DFT results

potassium phosphide in No. 194; HSE06+D3; calculated band-gap energy 0.99 eV
AlZnSbTe in No. 26; r2SCAN; heat of formation -0.41 eV per atom
fcc copper, (100)-oriented surface; r2SCAN; WF 4.56 eV; vs lab value: work function = 4.6 eV ((100) face, experimental)
defect chalcopyrite mercury thiogallate in No. 82; r2SCAN; incompressibility 44 GPa; vs lab value: bulk modulus = 48.4 GPa (powder, high-pressure XRD in methanol-ethanol)
OsLaO₃ in No. 62; r2SCAN (remark: the magnetic order is undecided); net magnetization 0.20 μB per atom
Y2CTe in R-3m, temperature: 300, mass of: Te, mass: 79.0; Boltzmann equation in the hybrid HSE06, with Te's mass set to 79 (remark: without scattering by electrons; metallic, and in good metals electrons carry most of the heat; the lattice part leaves out scattering by electrons, so may be too high); HSE06 Boltzmann-transport mean phonon thermal conductivity at room temperature with mass substitution on one element 6.55 W m-1 K-1; largest principal value of the HSE06 BTE lattice thermal conductivity tensor at room temperature after mass substitution on one element 7.36 W m-1 K-1; lowest directional κ_L at room temperature from the HSE06 phonon Boltzmann transport equation with one element's mass modified 6.15 W m-1 K-1; HSE06 BTE anisotropy factor of κ_lat (max/min over directions) at room temperature with the mass of one atomic species changed 1.20; average κ_L without isotope scattering at room temperature (HSE06 BTE, one element's mass modified) 6.65 W m-1 K-1; a-axis lattice thermal conductivity at room temperature (BTE, HSE06, atomic mass of one element modified) 6.15 W m-1 K-1
perovskite BiSrO₃; perturbation theory (r²SCAN); ε_∞ used in AMSET 7.0
fergusonite yttrium niobate in No. 15; HSE06; phonon thermal conductivity along a at room temperature from the BTE with HSE06 force constants 5.29 W m-1 K-1; HSE06-BTE κ_l ∥ b at room temperature 3.78 W m-1 K-1; κ_L along c at room temperature (HSE06, phonon BTE) 5.35 W m-1 K-1; phonon mean free path at 50% cumulative lattice thermal conductivity at room temperature (BTE, HSE06) 12.4 nm; isotopically pure mean κ_L at room temperature (HSE06, BTE) 4.80 W m-1 K-1; τ_4ph⁻¹/τ_tot⁻¹ for heat-carrying phonons at room temperature (HSE06, Boltzmann equation) 8.0 %
SrCu2O2 in I41/amd; PBE0; net magnetization 0.00 μB per atom
Ga₇Cu₂Y₃ in No. 65; r2SCAN; heat of formation -0.58 eV per atom
BiMn2O5 in Pbam, gap: HSE06, wavelength: 270, period: 100, width: 30, height: 150; r²SCAN with the gap of HSE06, with independent particles; 270 nm refractive index (RI) of the film 3.00; extinction coefficient k of the film at 270 nm 0.89
MoYB₄ in No. 55; r2SCAN; κ_lat along the a axis at room temperature from the phonon Boltzmann equation in r2SCAN 42.70 W m-1 K-1; BTE-calculated b-direction phonon thermal conductivity κ_ph at room temperature in r2SCAN 39.16 W m-1 K-1; c-axis κ_lat at room temperature from first-principles Boltzmann transport (r²SCAN) 48.84 W m-1 K-1; Λ_50 at room temperature (phonon BTE, r2SCAN) 209.1 nm; r2SCAN-BTE orientationally averaged lattice thermal conductivity at room temperature in the isotopically pure limit 47.16 W m-1 K-1; fractional four-phonon contribution to the inverse lifetime of heat-carrying phonons at room temperature from Boltzmann transport theory at the r2SCAN level 1.6 %
ZnSb₂F₈ in No. 12; HSE06; calculated band-gap energy 5.69 eV
ZnMgSe₂ in No. 31; an independent-particle absorption spectrum (r²SCAN, shifted to HSE06's gap); calculated energy of the absorption threshold above the fundamental gap 0.04 eV
Zn₄Ni₃Li₂ in No. 164; r2SCAN; heat of formation -0.19 eV per atom
Co₅B₂P in No. 140, (001)-oriented surface; r2SCAN; WF 4.94 eV